Calculations on hexagonal LaAuGe(11-24) in No. 186 with r2SCAN yield an E<sub>surf</sub> of 1.05 J m⁻². With r2SCAN0, we obtain for orthorhombic RhSn<sub>8</sub>Ge<sub>7</sub>F<sub>48</sub> in No. 69 (remark: the magnetic order is undecided) a magnetization M of 0.02 μB/atom. Calculations on AlTe in P63/mmc (no spin) with r2SCAN+rVV10 yield a theoretical direct band gap of 2.24 eV. Calculations on the (111) surface of Ni5InAl2 in Cmmm (no spin) with r2SCAN yield a workfunction of 4.55 eV. With r2SCAN, we obtain for tetragonal Pd<sub>8</sub>Ga<sub>2</sub>Te in No. 123 a V/N of 15.9 Å³ per atom. With r2SCAN+rVV10, we obtain for pyrite-type MgF<sub>2</sub> a magnetization M of 0.00 μB/atom. With HSE06, we obtain for monoclinic ZnGeSbAs in No. 9 a theoretical E<sub>g</sub> of 0.77 eV. Calculations on monoclinic Y<sub>2</sub>Mo<sub>3</sub>Si<sub>4</sub>(110) in No. 14 with r2SCAN yield an E<sub>surf</sub> of 1.97 J m⁻². With r2SCAN, we obtain for orthorhombic Ba<sub>3</sub>Ag<sub>4</sub>Bi<sub>4</sub> in No. 71 a ΔE<sub>f</sub> of -0.63 eV/atom. Measurements on TbFeO3 (Pnma) find a formation enthalpy of -1372 kJ/mol (298.15 K, solid-state electrochemical cells and DSC). Calculations on orthorhombic perovskite TbFeO<sub>3</sub> with HSE06 yield a ΔE<sub>f</sub> of -2.76 eV/atom. When K5P3O10 (phase not stated) is measured, the density is 2.54 g/cm³ (298 K). Calculations on monoclinic K<sub>5</sub>P<sub>3</sub>O<sub>10</sub> in No. 15 with r2SCAN+rVV10 yield a mass per unit volume of 2.49 g/cm^3, an E<sub>compound</sub> − E<sub>competing</sub> phases of 15 meV atom⁻¹ and a cohesive energy per atom of 4.90 eV/atom. Calculations on the (111) surface of Ta2NbPd3 in Pmma with r2SCAN yield a workfunction of 4.46 eV. Calculations on orthorhombic Ba<sub>4</sub>In<sub>6</sub>O<sub>13</sub> in No. 45 with r2SCAN yield a compression modulus of 114 GPa. Calculations on a neutral Al vacancy in AgCd2AlTe4 in I-42m (Al-rich) with r2SCAN+rVV10 yield an E<sub>form</sub> of 3.43 eV. With r2SCAN, we obtain for trigonal HgSb<sub>2</sub> in No. 164 a ΔE<sub>f</sub> of 0.04 eV/atom. As measured, CdS (P63mc) has a band gap of 2.42 eV (bulk). Calculations on wurtzite CdS in No. 186 with HSE06 yield a theoretical E<sub>g</sub> of 2.23 eV. With r2SCAN, we obtain for InMo<sub>6</sub>Se<sub>8</sub> Chevrel phase(10-11) an E<sub>surf</sub> of 0.27 J m⁻². With PBEsol, we obtain for hexagonal MgNi<sub>3</sub>Rh<sub>3</sub>P<sub>4</sub>(11-21) in No. 187 (spin polarization neglected) an E<sub>surf</sub> of 1.55 J m⁻². With PBEsol, we obtain for MAX-phase Hf<sub>2</sub>AlC a modulus of rigidity (G) of 111 GPa and a modulus of elasticity of 264 GPa. With r2SCAN, we obtain for tetragonal Li<sub>2</sub>Ni<sub>2</sub>N in No. 123 a compression modulus of 115 GPa. With r2SCAN, we obtain for the (011) surface of Sr2CaWO6 in P21/c (remark: perhaps lowered by a distortion) an E<sub>surf</sub> of 1.24 J m⁻². With r2SCAN, we obtain for rhombohedral Ag<sub>8</sub>InGa<sub>7</sub>O<sub>16</sub>(01-15) in No. 166 an E<sub>surf</sub> of 1.11 J m⁻². With r2SCAN+rVV10, we obtain for orthorhombic Ca<sub>3</sub>SbAs in No. 59 a mass per unit volume of 3.55 g/cm^3, an E<sub>compound</sub> − E<sub>competing</sub> phases of 6 meV atom⁻¹ and a cohesive energy per atom of 3.80 eV/atom. Calculations on hexagonal SrGa<sub>5</sub>(11-22) in No. 191 with r2SCAN+rVV10 yield a workfunction of 3.92 eV.